KPd3P4 (space group P6/mmm) (temperature: 300) was studied in PET-OMAD, anharmonic (SCPH) (on a structure that the potential relaxed and DFT didn't), where its lowest static mode wavenumber in the superlattice at 300 K from SCPH using a machine-learned force field equals 22 1/cm, its SCPH static frequency of the lowest cell-doubling phonon at 300 K with an MLIP equals 22 1/cm, its degree of anharmonicity σ at 300 K from SCPH with a machine-learning potential equals 0.35, its vibrational free energy at 300 K from SCPH with a machine-learned potential equals -20.6 meV/atom and its onset temperature of phonon stability (SCPH, ML potential) equals 0.0 K.

Within r²SCAN+rVV10, NaGaTeSe (space group Cc) is found to have a calculated bandgap of 2.2 eV.

TiTa4C5 (space group I4/m) was studied in time-dependent LDA, where its TDDFT principal electron energy-loss peak position equals 25.8 eV.

Within hybrid DFT (HSE06), octalithium stannate (space group Cm) is found to have a V/N of 10 A^3/atom. Measurements on Li8SnO6 (R-3) find a volume of 8.77 Å³/atom (diffraction).